Computed values

- tetragonal Mg-Sc-Ag compound Mg₄ScAg (space group P4/mmm): GGA-PBEsol enthalpy of formation -0.10 eV/atom
- trigonal strontium ruthenium iridium selenide (SrRuIrSe₆) (space group P312): GGA-PBEsol lowest Γ-point phonon frequency excluding acoustic modes (imaginary reported as negative) -58.29 cm-1
- V5Pd (space group Cmmm), at 1.5 GPa: HSE06 hybrid DFT lowest Γ-point phonon frequency excluding acoustic modes (imaginary reported as negative) 152.8 cm-1
- Li2BiIO6 (space group Fm-3m): DFT-LDA (remark: without LO-TO splitting) highest phonon wavenumber at q = 0 (without LO–TO splitting) 669 cm-1
- rhombohedral sodium lead cadmium chloride (Na₂PbCdCl₆) (space group R3): r2SCAN+rVV10 (remark: doubtful: it includes the strain energy of another functional's geometry) enthalpy of formation -1.68 eV/atom
- beta-cristobalite-type GeO₂ (space group I-42d), +2.4% uniaxial strain along [001]: r2SCAN-L calculated E_g^dir 4.191 eV; vs measured: unstrained GeO2 (rutile, P42/mnm): band gap 4.68 eV (10 K, optical absorption)
- rhombohedral cadmium zinc selenide (Cd₄Zn₃Se₇) (space group R3m), on the lattice of Cd4Zn3S7: HSE06 hybrid DFT calculated E_g 1.92 eV
- trigonal CsLiGeF₆ (space group P312), +1.5% biaxial strain in the (0001) plane: GGA-PBEsol strain energy per atom 1.134 meV atom⁻¹, mean in-plane stress σ_∥ (positive = tensile) 0.702 GPa
- Hf3ZrGeSi (space group C2): HSE06 hybrid DFT density of states within about 0.4 eV of the Fermi energy 0.346 states/eV per atom, max. Γ phonon freq. (computed cell) 330.5 cm-1, enthalpy of mixing ΔH_mix from the I422 end members Hf₄GeSi and Zr₄GeSi 0.485 meV atom⁻¹
- trigonal rubidium potassium zinc phosphide (RbKZn₂P₂) (space group P-3m1): r2SCAN+rVV10 (remark: doubtful) electron effective mass 0.45 mₑ
- monoclinic lutetium scandium oxide (LuScO₄) (space group Cm): SevenNet-0 (machine-learned potential) lowest Γ-point phonon frequency excluding acoustic modes (imaginary reported as negative) 123.2 cm-1
- trigonal Pd-Au-In compound Pd₂AuIn₃ (space group P-3m1): HSE06 hybrid DFT lowest Γ-point phonon frequency excluding acoustic modes (imaginary reported as negative) 47.25 cm-1
- tetragonal Mg₂SnGeN₄ (space group I-4): B3LYP single-crystal elastic constant C33 193.0 GPa, single-crystal elastic constant C44 122.9 GPa, Poisson's ratio (Voigt–Reuss–Hill average) 0.262, polycrystalline longitudinal elastic wave velocity v_l 7.250 km s⁻¹, transverse sound velocity v_t of the polycrystalline aggregate 4.117 km s⁻¹, elastic-constant Debye temperature T_D 579.1 K
- cubic La-Au-Cu compound La₂AuCu (space group Fm-3m): r2SCAN+SOC enthalpy of formation -0.49 eV/atom
- rhombohedral In₆AlAs₆Sb (space group R3m): GGA-PBEsol (remark: without LO-TO splitting) highest phonon wavenumber at q = 0 (without LO–TO splitting) 344 cm-1
- tetragonal Mg-Y-Ag compound MgY₂Ag (space group P4/mmm): OFR2 calculated E_g 0.00 eV